Calculated properties

Task: estimate the GGA-PBEsol result for MgZnTe₂ [P4̄m2] (ε_biax = -4.5% in the (001) plane).
Answer: bulk modulus B_0 51 GPa

Task: estimate the GGA-PBEsol result for L12 TaIr₃ [Pm3̄m].
Answer: bulk modulus B_0 359 GPa

Q: What does GGA-PBEsol give for GaBAsSb [R3m] (ε_biax = +1.6% in the (0001) plane)?
A: The bulk modulus B_0 is 74 GPa.

When NaF (Fm-3m) is measured, the bulk modulus is 49 GPa (polycrystal, 298 K).
Task: estimate the GGA-PBE result for rock-salt NaF.
Answer: bulk modulus B_0 46 GPa

Experimentally, TiH2 (I4/mmm) has a bulk modulus of 142 GPa (powder, synchrotron X-ray diffraction to 90 GPa).
Q: What does GGA-PBEsol give for TiH₂ [I4/mmm] (lattice parameters set to HfH₂ values)?
A: The bulk modulus B_0 is 63 GPa.

Q: What does PET-OMAD-S (machine-learned potential) give for BaSr3O4 [Pm-3m]?
A: The bulk modulus B_0 is 85 GPa.

When AlSb (F-43m) at ambient pressure is measured, the bulk modulus is 59 GPa (polycrystal, 298 K).
Task: estimate the PET-OMAD-S (machine-learned potential) result for AlSb (P = 4 GPa).
Answer: bulk modulus B_0 66 GPa

Q: What does GGA-PBEsol give for CuAu-ordered AlGaAs2 [P-4m2]?
A: The bulk modulus B_0 is 71 GPa.

Q: What does DFT-LDA give for B2 ScRu [Pm-3m]?
A: The bulk modulus B_0 is 172 GPa.

Q: What does GGA-PBEsol give for Cu3Au-type ZnPt₃?
A: The bulk modulus B_0 is 248 GPa.

Experimentally, SrO (Fm-3m) has a bulk modulus of 91 GPa (powder, high-pressure X-ray diffraction).
Task: estimate the PET-OMAD-S (machine-learned potential) result for rock-salt SrO [Fm3̄m] (P = 6 GPa).
Answer: bulk modulus B_0 122 GPa

Task: estimate the GGA-PBEsol result for HfTiNi2Sn2 [P-4m2].
Answer: bulk modulus B_0 138 GPa